DFT (PBEsol) predicts that CuRhAl in P3m1 has a volumetric mass density of 8.093 g/cc, an average nearest-neighbor distance of 2.519 Å, an a-axis lattice constant of 2.755 Å, a c of 6.037 Å and an avg. NN distance at the Cu site (12 neighbors) of 2.675 Å. DFT (PBE) gives HfWC2 in P4/mmm a volumetric mass density of 14.13 g/cc, an average nearest-neighbor distance of 2.237 Å, an a-axis lattice constant of 3.186 Å, a c of 4.474 Å and an avg. NN distance at the W site (6 neighbors) of 2.247 Å. r2SCAN meta-GGA gives SrCdPF in P4/nmm, no. 129 a volumetric mass density of 5.129 g/cc, an average nearest-neighbor distance of 2.594 Å, an a-axis lattice constant of 4.219 Å, a c of 9.094 Å and an avg. NN distance at the Sr site (4 neighbors) of 2.497 Å. DFT (PBE) gives PbSi$_{3}$C$_{3}$Sn in P3m1, no. 156 a volumetric mass density of 5.631 g/cc, an average nearest-neighbor distance of 2.041 Å, an a-axis lattice constant of 3.242 Å, a c of 14.45 Å and an avg. NN distance at the Pb site (4 neighbors) of 3.139 Å. DFT (PBEsol) gives YScAlN$_{3}$ in P3m1, no. 156 a volumetric mass density of 4.996 g/cc, an average nearest-neighbor distance of 2.209 Å, an a-axis lattice constant of 3.181 Å, a c of 15.39 Å and an avg. NN distance at the Al site (6 neighbors) of 2.148 Å. r2SCAN meta-GGA predicts that LaBiSc2O6 in P4/mmm, no. 123 has a volumetric mass density of 6.661 g/cc, an average nearest-neighbor distance of 2.190 Å, an a-axis lattice constant of 4.052 Å, a c of 8.105 Å and an avg. NN distance at the Bi site (12 neighbors) of 2.884 Å. DFT (PBE) gives TaV$_{2}$ Laves phase in Fd-3m, no. 227 (+1.2% isotropic strain within the (001) plane) a volumetric mass density of 10.27 g/cc, an average nearest-neighbor distance of 2.654 Å, a shortest Ta–X distance (X in the first shell) of 2.926 Å, a maximum first-shell bond length around tantalum of 3.098 Å and a lattice strain Δd/d$_{0}$ of the (001) planes of -1.543 %. DFT (PBE) gives LaBiTi$_{2}$O$_{6}$ in P4/mmm, no. 123 a volumetric mass density of 7.137 g/cc, an average nearest-neighbor distance of 2.140 Å, an a-axis lattice constant of 3.952 Å, a c of 8.039 Å and an avg. NN distance at the Ti site (6 neighbors) of 1.990 Å. DFT (PBEsol) predicts that ZnCrSi in C2, no. 5 has a volumetric mass density of 6.433 g/cc, an average nearest-neighbor distance of 2.413 Å, an a-axis lattice constant of 4.575 Å, a cell length b of 7.863 Å, a c of 6.265 Å and a conventional-cell β of 91.40 °. DFT (PBE) predicts that PbZnSSe in R3m, no. 160 has a volumetric mass density of 5.441 g/cc, an average nearest-neighbor distance of 2.539 Å, an a-axis lattice constant of 4.135 Å, a c of 23.72 Å and an avg. NN distance at the Pb site (4 neighbors) of 2.907 Å. r2SCAN meta-GGA predicts that C15 LaAl$_{2}$ has a volumetric mass density of 4.766 g/cc, an average nearest-neighbor distance of 3.040 Å, an a-axis lattice constant of 8.131 Å and an avg. NN distance at the La site (16 neighbors) of 3.408 Å. As measured, LaAl2 (Fd-3m) has a density of 4.74 g/cm³ (X-ray density) and a = 8.13 Å (MgCu2 type). DFT (PBEsol) gives Hf$_{4}$In$_{2}$CN in P-3m1, no. 164 a volumetric mass density of 12.00 g/cc, an average nearest-neighbor distance of 2.444 Å, an a-axis lattice constant of 3.261 Å, a c of 14.58 Å and an avg. NN distance at the Hf site (3 neighbors) of 2.237 Å. DFT (PBEsol) predicts that VNbCN in P-6m2, no. 187 has a volumetric mass density of 6.189 g/cc, an average nearest-neighbor distance of 2.035 Å, an a-axis lattice constant of 3.525 Å, a c of 4.235 Å and an avg. NN distance at the V site (4 neighbors) of 2.056 Å. DFT (PBEsol) predicts that AgAl$_{3}$ in P4/mmm, no. 123 has a volumetric mass density of 4.811 g/cc, an average nearest-neighbor distance of 2.822 Å, an a-axis lattice constant of 2.855 Å, a c of 7.998 Å and an avg. NN distance at the Ag site (12 neighbors) of 2.825 Å. DFT (PBE) predicts that MnCd$_{3}$ in P4/mmm, no. 123 has a volumetric mass density of 8.198 g/cc, an average nearest-neighbor distance of 2.998 Å, an a-axis lattice constant of 4.438 Å, a c of 4.033 Å and an avg. NN distance at the Cd site (12 neighbors) of 3.045 Å. DFT (PBE) predicts that stishovite (SiO$_{2}$) has a volumetric mass density of 4.133 g/cc, an average nearest-neighbor distance of 1.775 Å, an a-axis lattice constant of 4.233 Å, a c of 2.693 Å and an avg. NN distance at the Si site (6 neighbors) of 1.796 Å. When SiO2 (P42/mnm) is measured, the density is 4.29 g/cm³ (stishovite, from X-ray cell) and a = 4.177, c = 2.666 Å (single crystal, 297 K, single-crystal X-ray diffraction).